Crystal & Symmetry & System & measured & Functional & Calculated direct gap Eg,dir [eV] \\
\hline
Pb3ZrTi2O9 & P4mm & +0.5% uniaxial strain along [001] & - & DFT (LDA) & 1.832 \\
thallium bismuth disulfide (TlBiS2) & R-3m, no. 166 & - & band gap 0.4 eV & DFT-PBE & 0.504 \\
Pb3HfTi2O9 & P-3m1, no. 164 & -3% (10-10) biaxial strain & - & DFT-PBE & 2.094 \\
Mo2Se3S & - & sheet & - & HSE06@PBE & 2.115 \\
In2GaAs3 & P3m1, no. 156 & keeping the In2GaP3 lattice & - & DFT-HSE06 & 1.018 \\
BiMnS3 & C2/m & - & - & r²SCAN+rVV10 & 0.817 \\
Ge2SbSe2I3 & Cmcm, no. 63 & - & - & rev-vdW-DF2 & 0.913 \\
lanthanum orthoniobate (LaNbO4) & P-4m2, no. 115 & - & LaNbO4 (monoclinic fergusonite, C2/c): band gap 4.35 eV (powder, UV-vis diffuse reflectance) & rSCAN & 2.403 \\
Li2Be2CS & P4mm, no. 99 & - & - & RPBE & 2.151 \\
wolframite-type scandium orthotantalate & - & -3% (001) biaxial strain & - & DFT-HSE06 & 5.809 \\
CaCl2 & Fm-3m & - & CaCl2 (Pnnm): band gap 10.5 eV (single crystal, XPS and quantum yield) & GW (G0W0@PBE) & 7.922 \\
MgCd3O4 & P3m1, no. 156 & - & - & RPBE & 0.318 \\